Computed values

At the r²SCAN level, Na9Li4Fe3Zr3Ti5O27 in P3, #143 shows a ΔE vs. competing phases of 69 meV per atom. According to r2SCAN+U, CaCu2O3 in C2/c, #15 has a site magnetic moment (max.) of 0.62 Bohr magnetons, a saturation magnetization of 0.00 T and an energy by which FM order is favored over the best competing order of -45.4 meV per magnetic atom. When CaCu2O3 (orthorhombic pseudo-ladder, Pmmn) is measured, the ordered moment is 0.2 μB (single crystal, for Cu, neutron diffraction). At the r²SCAN level, SnSi5 in P3m1, #156 shows a calculated density of 3.34 g/cm³, a ΔE vs. competing phases of 54 meV per atom, a cohesive energy per atom of 4.38 eV atom⁻¹ and a DOS at EF of 0.09 per eV per atom. According to r2SCAN+rVV10, RhZn3As3 in P1, #1 has a V/N of 18.7 A^3/atom. At the r2SCAN+U level, NH4FeMo2O8 in Pnma, #62 shows a formation enthalpy of -1.45 eV atom⁻¹. At the r²SCAN level, Zn4BeO5 in Cc, #9 shows a V/N of 10.6 A^3/atom. According to r2SCAN+U, Mo3O4 in I4_1/amd, #141 has a calculated density of 6.53 g/cm³ and a ΔE vs. competing phases of 211 meV per atom. According to r²SCAN, LaV3Sb4 in Cm has a B0 of 65 GPa. At the r²SCAN level, La2GdScRuI5 in P1, #1 shows a shear modulus of elasticity of 12 GPa and a Young's modulus of elasticity of 29 GPa. According to r²SCAN, WFe7C in I-4m2, #119 has a calculated density of 9.45 g/cm³, a ΔE vs. competing phases of 226 meV per atom, a cohesive energy per atom of 5.17 eV atom⁻¹ and a DOS at EF of 0.66 per eV per atom. According to r²SCAN, NaZnBi6 in C2/m, #12 has a formation enthalpy of -0.09 eV atom⁻¹. According to r²SCAN, Zn3WO6 in C2, #5 has a magnetic moment of 0.00 μB/atom. According to r2SCAN+rVV10, BePtSe3 in Pm, #6 has a formation enthalpy of -0.45 eV atom⁻¹. According to r2SCAN+rVV10, Zn2Nb2Te5 in Cm has a calculated density of 6.55 g/cm³, a ΔE vs. competing phases of 125 meV per atom and a cohesive energy per atom of 3.69 eV atom⁻¹. According to r²SCAN, aurous oxide in the cuprite structure has a formation enthalpy of 0.06 eV atom⁻¹. According to r²SCAN, Sr3BiO5 in P1, #1 has a formation enthalpy of -2.42 eV atom⁻¹. According to r²SCAN, the (213) face of AgAlI4 in I-4, #82 has a γ_surf of 0.10 J/m2. At the r²SCAN level, NaTaWN4 in I-4, #82 shows a formation enthalpy of -0.76 eV atom⁻¹. At the r²SCAN level, Y3Fe2Si4 in Amm2, #38 (remark: the magnetic order is undecided) shows a magnetic moment of 0.50 μB/atom. At the HSE06+D3 level, Ga3CrTe6 in P-31m, #162 shows a site magnetic moment (max.) of 3.30 Bohr magnetons, a saturation magnetization of 0.00 T and an energy by which FM order is favored over the best competing order of -1 meV per magnetic atom. At the r²SCAN level, Mn2Pd in Cmcm, #63 shows a V/N of 14.9 A^3/atom. According to HSEsol, Rb3Hg2Cl7 in I4/mmm, #139 has a formation enthalpy of -1.43 eV atom⁻¹. At the r²SCAN level, SrInAlO4 in R-3, #148 shows a formation enthalpy of -2.68 eV atom⁻¹. At the r²SCAN level, Li5BO4 in Pbca shows a V/N of 7.8 A^3/atom. At the r²SCAN level, Ba2SrFeN3 in P-3, #147 shows a V/N of 21.4 A^3/atom. According to r²SCAN, Ga2ZrO3 in P2_1/c, #14 has a V/N of 14.1 A^3/atom. At the GGA-PBEsol level, the (02-21) surface of V12Cu3Ga4AlN4 in R3 shows a γ_surf of 2.64 J/m2. According to r2SCAN+rVV10, the (113) face of CsMn4AsTe3 in Amm2, #38 has a γ_surf of 0.44 J/m2. According to DFT (HSE06), Rb2Fe2O3 in Cm (start: HSE06) has an Eg (HSE06 starting point for G₀W₀) of 2.81 eV. According to r2SCAN+rVV10, BiCuVO6 in P-1, #2 has a formation enthalpy of -1.57 eV atom⁻¹. At the r²SCAN level, ScAlTiO5 in P2_1/c, #14 shows a magnetic moment of 0.00 μB/atom. At the r2SCAN+rVV10 level, BiCu(CO3)2 in P-1, #2 shows a theoretical band gap Eg of 1.64 eV.